- CdLiPS4 (I-4, no. 82): hybrid DFT (HSE06) computed bandgap 3.98 eV
- Co3GeSe5 (P2/m, no. 10): DFT (r2SCAN) computed bandgap 0.00 eV
- In2NbTi3N2 (P3m1, no. 156): DFT (r2SCAN) computed bandgap 0.00 eV
- HfCa2O4 (Pbam, no. 55): hybrid DFT (HSE06) computed bandgap 5.47 eV
- TiHf2O6 (Pbcn, no. 60): hybrid DFT (HSE06) computed bandgap 5.12 eV
- BaAu2SiSe4 (I222): hybrid DFT (HSE06) computed bandgap 1.55 eV
- Sr3As2O6 (P-1, no. 2): DFT (r2SCAN) computed bandgap 3.83 eV
- LuCuSb2 (P4/nmm): HSE06 with spin-orbit coupling computed bandgap 0.00 eV
- CuMg2InS4 (I-42m): r2SCAN+rVV10 computed bandgap 1.53 eV
- chalcopyrite ZnSiAs2 (I-42d): hybrid DFT (HSE06) computed bandgap 1.74 eV; vs measured: band gap 1.7 eV (chalcopyrite, 300 K, direct)
- CoVB3 (Cmcm, no. 63): DFT (r2SCAN) computed bandgap 0.00 eV
- OsSbTe (P21/c, no. 14): an optimally tuned hybrid with spin-orbit coupling computed bandgap 1.05 eV
- InScTe3 (R3m, no. 160): r2SCAN+rVV10 computed bandgap 0.83 eV
- two-layer pseudowollastonite (monocalcium silicate) (C2/c, no. 15): hybrid DFT (HSE06) computed bandgap 6.54 eV
- ZnCN2 (zinc carbodiimide) (I-42d, no. 122): hybrid DFT (HSE06) computed bandgap 4.85 eV; vs measured: band gap 4.32 eV (indirect gap)
- Mg4Cu (I4/m): DFT (r2SCAN) computed bandgap 0.00 eV
- Cd2HgO3 (R-3m, no. 166): hybrid DFT (HSE06) computed bandgap 1.31 eV
- sodalite-type Al6Ca4O12S (I-43m, no. 217): hybrid DFT (HSE06) computed bandgap 4.95 eV
- CuTaNbS4 (P3m1): DFT (r2SCAN) computed bandgap 0.00 eV
- Sc2MnSe2S2 (Cm, no. 8): hybrid DFT (HSE06) computed bandgap 1.77 eV
- SnBeAg2Se4 (I-4, no. 82): DFT (r2SCAN) computed bandgap 0.87 eV
- Al11O15N (P1, no. 1): hybrid DFT (HSE06) computed bandgap 5.96 eV
- antifluorite Rb2O (Fm-3m): r2SCANh computed bandgap 2.53 eV
- CuTiF6 (copper(II) hexafluorotitanate) (P-1, no. 2): r2SCAN+U+rVV10 computed bandgap 2.85 eV